compound, symmetry, system, functional, remark, net magnetic moment μ [μB per atom], measured
(11-20)-oriented PdFe surface, P-6m2, slab thickness = 8.2 Å, PBE, -, 1.7, -
(100)-oriented Co4Fe surface, C2/m, slab thickness = 3.6 Å, PBEsol, -, 1.9, -
CoNi3, P63/mmc, "(0001) surface, 4.0 Å film", LDA, -, 0.9, -
CrI2Cl, -, 2D form, PBE, -, 0.8, -
Co8Si2VGe, Pm, -, PBE, -, 0.2, -
(001)-oriented bcc Fe surface, Im-3m, slab thickness = 4.2 Å, PBE, -, 2.8, -
Mn2P2As3Br2Cl, Cm, -, vdW-DF-cx, -, 0.9, -
(001)-oriented fcc Co surface, -, slab thickness = 8.7 Å, PBEsol, -, 1.7, -
Y2C, -, "thin (11-20)-oriented layer, approximately 7 Å thick, with Ti on the outermost Y sites", HSE06, -, 0.3, -
Au4V, I4/m, -, rSCAN, -, 0.5, "saturation moment per atom 0.2 μB (0 K, approximate value, ordered alloy)"
PdNi2, C2/c, "(001) surface, 6.3 Å film", vdW-DF, -, 0.6, -
(0001)-oriented Ni9PtFe2 surface, P-3m1, slab thickness = 18.6 Å, PBE, -, 1.0, -
(100)-oriented Ni2PtFe3 surface, C2/m, slab thickness = 7.7 Å, PBEsol, -, 1.7, -
CrV2Cs3F12, Amm2, -, LDA, -, 0.4, -
ReNa2I6, -, 2D form, PBEsol, -, 0.3, -
CuCo, P-3m1, -, PBE, -, 0.8, -
Ni2MnIn, Fm-3m, -, PBEsol, -, 1.0, "saturation moment per atom 1.1 μB (powder, ground-state spontaneous magnetisation)"
MnPtSb, F-43m, -, BLYP, -, 1.3, saturation moment per atom 1.38 μB (C1b)
(100)-oriented FeNi3 surface, I4/mmm, slab thickness = 7.0 Å, PBEsol, -, 1.2, -
(110)-oriented PdPtFe2 surface, Pmmm, slab thickness = 8.7 Å, PBEsol, -, 1.7, -
Bi2MnTe4, R-3m, "2D form, layer count 1", r²SCAN+rVV10, -, 0.7, -
CrNbSe4, Pmn21, "sheet, 2 layers", HSE06, -, 0.5, -
(101)-oriented L10 PtFe surface, -, slab thickness = 13.1 Å, PBE, -, 1.7, -
(110)-oriented Ni2FeBe surface, P4/mmm, slab thickness = 7.2 Å, PBE, -, 0.8, -
AlCr2As, P2_1, -, PBE, doubtful, 0.3, -
Ga2FeS4, P-3m1, "2D form, N = 2 layers", r2SCAN, -, 0.6, -
(001)-oriented GaMnGe surface, P4/nmm, slab thickness = 11.7 Å, PBE, -, 0.7, -
IrCo2Ni, Pmmm, "(110) surface, 6.3 Å film", PBE, not the ground state, 1.2, -
(111)-oriented L12 Pd3Fe surface, -, slab thickness = 9.0 Å, LDA (VWN), -, 1.1, -
(10-10)-oriented Co2Rh surface, P-3m1, slab thickness = 6.8 Å, PBEsol, -, 1.4, -
(110)-oriented B2 FeCo surface, -, slab thickness = 9.9 Å, PBE, -, 2.2, -
(100)-oriented D022 Al3V surface, -, slab thickness = 3.7 Å, r2SCAN, -, 0.5, -